Bi-IV (space group Cmce), -2% uniaxial strain along [010] | GGA-PBEsol | length of lattice vector a 11.45 Å | unit-cell parameter b 6.527 Å | cell length c 6.567 Å | density ρ 11.31 g/cm^3 | average nearest-neighbour interatomic distance 3.288 Å | shortest bond length from Bi to its first coordination sphere 3.238 Å; vs observed: Bi (Cmce): a = 4.53, c = 4.87 Å (film, 1 layer, 295 K, STM, on the paper's own axes); unstrained Bi (native bismuth, R-3m): density 9.8 g/cm³
Au2InSb2 (space group P63/mmc) | r²SCAN (remark: doubtful) | density of states within about 0.2 eV of the Fermi energy 0.347 states/eV per atom
Zr2SnTiTe8 (space group No. 12), ε_biax = +3% in the (001) plane | HSE06+D3(BJ) | density of states within about 0.4 eV of the Fermi energy 0.300 states/eV per atom
RbTaCl6 (space group Cmme), at 2.5 GPa | HSE06@PBE | calculated band gap 2.75 eV